Q: What does PET-OMat-S (machine-learned potential) give for La2Ta2C3 (C2/m)?
A: The shear modulus (VRH average) is 72.58 GPa, the VRH Young's modulus is 181.2 GPa, the ν$_{VRH}$ is 0.248, the speed of sound (longitudinal, polycrystalline) is 4.880 km/s, the v$_{t}$ (polycrystal) is 2.823 km/s and the Debye temperature (elastic) is 358.6 K.

Task: estimate the hybrid DFT (HSE06) result for MnAlBSnO$_{6}$ (R3) (remark: doubtful: it includes the strain energy of another functional's geometry).
Answer: enthalpy of formation -2.18 eV atom⁻¹

Q: What does DFT (PBEsol) give for ZrTi2N (Cmmm)?
A: The electronic DOS in a window of about ±0.2 eV centered on the Fermi energy is 0.441 states/eV per atom, the average v$_{F}$ is 3.654 10⁵ m/s, the shear modulus (VRH average) is 91.32 GPa, the VRH Young's modulus is 227.4 GPa, the ν$_{VRH}$ is 0.245 and the speed of sound (longitudinal, polycrystalline) is 6.906 km/s.

Task: estimate the PBEsol+SOC result for TaMoCo$_{4}$ (P$\bar{3}$m1).
Answer: net magnetization 0.48 Bohr magnetons per atom

Q: What does HSE06+D3 give for fcc Ar (Fm-3m) (at 4 GPa)?
A: The lattice constant a is 4.774 angstrom, the density is 2.438 g/cm³, the average nearest-neighbor distance is 3.376 angstrom, the shortest center-to-vertex distance in the Ar coordination polyhedron is 3.376 angstrom, the longest Ar–neighbour distance in the first coordination sphere is 3.376 angstrom and the volumetric strain is -36.22 %.
Experimentally, Ar (fcc, Fm-3m) at ambient pressure has a = 5.311 Å and a density of 1.623 g/cm³ (low temperature).

Q: What does DFT (r2SCAN) give for Ti$_{4}$Mo (I4/m) (+1% uniaxial strain along [100])?
A: The electronic DOS in a window of about ±0.2 eV centered on the Fermi energy is 1.458 states/eV per atom, the strain energy per atom is -0.244 meV atom⁻¹ and the σ$_{uniaxial}$ (tensile > 0) is 0.359 GPa.

Task: estimate the DFT (r2SCAN) result for BeHgZnCdS$_{4}$ (Cm).
Answer: enthalpy of formation -0.75 eV atom⁻¹

Q: What does AM05 give for NaO$_{2}$Cl (C2/c)?
A: The CBM effective mass is 1.17 m0.

Task: estimate the hybrid DFT (HSE06) result for Mg$_{2}$AgH$_{5}$ (Cmcm).
Answer: enthalpy of formation -0.01 eV atom⁻¹

Task: estimate the DFT (PBEsol) result for CoIrAgCu (Pmm2).
Answer: volume 13.3 Å^3/atom

Task: estimate the CHGNet 0.3.0+D3(BJ) (machine-learned potential) result for SnO (Pmn21).
Answer: volume 18.7 Å^3/atom
Experiment gives SnO (P4/nmm) a volume of 18.13 Å³/atom (296 K, diffraction).

Task: estimate the CHGNet 0.3.0 (machine-learned potential) result for Ni3Pt4Cu (P4/mmm) (at 2.5 GPa).
Answer: volume 13.3 Å^3/atom